DFT results

ordered In₀.₂₅Al₀.₇₅P in #160, Ti_In center, on 1 of 4 sublattice sites / PBEsol+SOC / computed largest spacing between adjacent energy levels near the Fermi level 1.060 eV / computed gap between the highest occupied and lowest unoccupied levels 0.000 eV
ScHfZr₆ in #38, vanadium dopant on a hafnium site, on 1 of 4 sublattice sites / r2SCAN+D3(BJ)-ATM / energy of substitution 1.14 eV
AgHg₂InSe₄ in #121 / r²SCAN / density ρ 6.756 g/cm³ / average nearest-neighbor distance 2.635 Å / unit cell dimension a 6.170 Å / lattice parameter c 12.14 Å / mean Se–neighbor distance (4 nearest neighbors) 2.657 Å
BaMg₂Sb₂ in #15, Te_Sb center, on 1 of 16 sublattice sites / HSE (remark: doubtful) / cell spin magnetic moment 1 Bohr magnetons
Ba₈Pt₃S in #166 / r2SCAN+rVV10 / E_form -0.88 eV per atom
FeIrPt₆ in #12, Mn_Fe center, on 1 of 4 sublattice sites / r²SCAN / DOS within ~0.4 eV of E_F 0.802 states/eV per atom / spin polarization ratio near the Fermi energy 9.98 % / cell spin magnetic moment 19.41 Bohr magnetons / maximum local spin moment 4.038 Bohr magnetons
tantalum diselenide in #8 / r2SCAN+D3(BJ) / V/N 21.9 Å³ per atom [measured: TaSe2 (P63/mmc): volume = 21.67 Å³/atom (diffraction)]
ruthenium in #166, (0001) surface, film thickness 4.3 Å / WC / computed bandgap energy 0.00 eV [measured: bulk Ru (hexagonal, P63/mmc): band gap = 0 eV (a metal, no gap)]